| formula | space group | case | theory | volume per atom [Å3/atom] | expt. |
|---|---|---|---|---|---|
| Mg₃Ni(O₂)₄ | #148 | - | r²SCAN+U | 9.3 | - |
| Li₄HgCdSn₂S₈ | #81 | - | r²SCAN+rVV10 | 22.5 | - |
| Hg3Ti5Br4Cl6 | Cm | - | rev-vdW-DF2 | 25.6 | - |
| Ca₇La₅Os₄O₂₄ | #1 | - | r2SCAN meta-GGA | 13.5 | - |
| Pd₄Be₁₉ | #215 | without spin polarization | r²SCAN+rVV10 | 9.3 | - |
| Na3Be2ZnP3 | Cmcm | - | r2SCAN meta-GGA | 17.9 | - |
| Sc₁₀Mg₅B₁₂F₃ | #157 | - | r2SCAN meta-GGA | 13.8 | - |
| MgAl₁₀O₁₅ | #143 | - | r2SCAN meta-GGA | 9.4 | - |
| cubic lutetium digermanate | - | - | r2SCAN meta-GGA | 10.8 | Lu2Ge2O7 (P41212): volume 12.43 Å³/atom (diffraction) |
| LiTa₄Se₈ | #12 | without spin polarization | r²SCAN+D4 | 21.2 | - |
| Pd2PtB | C2/c | - | r2SCAN meta-GGA | 13.3 | - |
| Ti₃C₂S₂ | #166 | - | r2SCAN meta-GGA | 13.7 | - |
| Rh₂ZnTe | #225 | - | r²SCAN+rVV10 | 15.4 | - |
| CsTaAs₂ | #15 | - | r2SCAN meta-GGA | 38.3 | - |
| Ni2SiP | Pnma | - | r2SCAN meta-GGA | 12.3 | - |
| Y₇Co₆Al₅ | #26 | - | r2SCAN meta-GGA | 19.2 | - |
| InHf₂₉N₄₀ | #8 | - | r2SCAN meta-GGA | 13.2 | - |
| KZr2Nb2Ge2O | P4/nmm | - | r2SCAN meta-GGA | 18.9 | - |
| yttrium dialuminide | #194 | - | r2SCAN meta-GGA | 20.2 | - |
| Zn₆Ni₂₃FeO₃₀ | #8 | - | r²SCAN+U | 9.3 | - |
| half-Heusler ScPtSb | - | - | r²SCAN+rVV10 | 21.1 | - |
| SnSi₉ | #119 | - | r²SCAN+rVV10 | 21.3 | - |
| BaSr₄Ni | #15 | - | r2SCAN meta-GGA | 48.1 | - |
| Lu₅MgSc₅SiO₁₈ | #8 | - | r²SCAN0 | 12.3 | - |